Formula & Symmetry & System & observed & Method & Remark & Result \\
\hline
WMoS$_{4}$ & P-6m2 & neutral H in an interstitial position, 24-atom supercell & undoped WMoS4 (alloy, P63/mmc): band gap 1.4 eV (photoluminescence at ambient conditions) & HSE06+D3(BJ) & - & theoretical widest gap near the Fermi level 0.810 eV; theoretical gap between filled and empty levels 0.000 eV \\
Pb$_{2}$SeTe & I4$_{1}$/amd & (100) surface plane, 15.7 Å thick & bulk PbSe0.5Te0.5 (alloy, Fm-3m): band gap 0.3 eV (300 K, optical gap) & HSE & - & theoretical smallest direct gap 1.016 eV \\
ZrSnPtSe$_{6}$ & P3m1 & - & - & HSE06+D3(BJ) & - & theoretical widest gap near the Fermi level 0.466 eV; theoretical gap between filled and empty levels 0.466 eV \\
Mg3Pd2AuGa3 & P-62m & - & - & GGA-PBEsol & doubtful & density of states within about 0.4 eV of the Fermi level 0.309 states/eV per atom \\
Sr2Zn6In & P-3m1 & - & - & SevenNet-l3i5 (machine-learned potential) & - & volume 22.0 Å³/atom \\
RbAlS$_{2}$ & C2 & Zn replacing Al (site 1 of 2), Zn doping level: 25% & - & GGA-PBEsol & - & net spin moment of the cell 1 μB; largest spin moment on one atom 0.115 μB \\
MgCu2Zn6 & C2/m & - & - & GGA-PBEsol & - & lattice constant a 8.073 Å; lattice constant b 3.919 Å; lattice constant c 8.030 Å; density 7.306 g/cm³; mean distance to the nearest neighbour 2.564 Å; β of the conventional cell 103.4 ° \\
UMoB4 & Cmmm & Ta substituting for U, 1 in 4 & - & LDA & - & density of states within about 0.4 eV of the Fermi level 0.668 states/eV per atom; largest spin moment on one atom 0.000 μB \\